First-principles data

Compound & Space group & Case & experiment & Method & Remark & Result \\
\hline
N1 Ti1 & - & uniaxial strain ∥ [110]: -0.5% & unstrained N1 Ti1 (Fm-3m): volume 9.51 Å³/atom (diffraction) & MEAM (force field) & - & average volume per atom 9.5 Å3/atom \\
Al1 Ga1 In1 O6 Sc1 & Cm & - & - & GGA-PBEsol & - & average volume per atom 11.3 Å3/atom \\
Hf1 O6 Pb2 Ti1 & R3m & - & - & GW (G0W0 from PBE) & - & calculated bandgap 3.84 eV \\
AlInGa2O6 & P-3m1 & - & - & GGA-PBEsol & - & formation enthalpy -2.06 eV/atom \\
CdCl2-type NiCl2 & - & - & - & LDA (VWN)+U & doubtful & conduction-band effective mass 1.85 mₑ \\
Nb1 O6 Ru1 Sr2 & I4/m & -1.5% isotropic strain within the (001) plane & - & SevenNet-l3i5 (machine-learned potential) & - & strain-induced change in total energy 4.803 meV per atom; mean in-plane stress (negative in compression) -3.945 GPa \\
S3 Se5 Ti1 W3 & P3m1 & - & - & PBE+D3(BJ) & - & DOS within ~0.4 eV of EF 0.177 states/eV per atom \\
WTiSe3Te & P3m1 & - & - & GGA-PBEsol & - & DOS within ~0.2 eV of EF 0.344 states/eV per atom \\
S5 Se3 Sn4 & R3m & +1.6% isotropic strain within the (0001) plane & - & GGA-PBE & - & conduction-band effective mass 0.36 mₑ \\
Co3 Fe1 & Pm-3m & with the lattice vectors of Pt3Fe & - & GGA-PBE & - & net magnetic moment μ 2.04 μB per atom \\
Al3PAsSb & P3m1 & - & - & r²SCAN & - & elastic-constant Debye temperature TD 391.9 K \\
H4MnO2Br2 & C2/m & - & - & GGA-PBEsol & not the ground state & average volume per atom 14.3 Å3/atom \\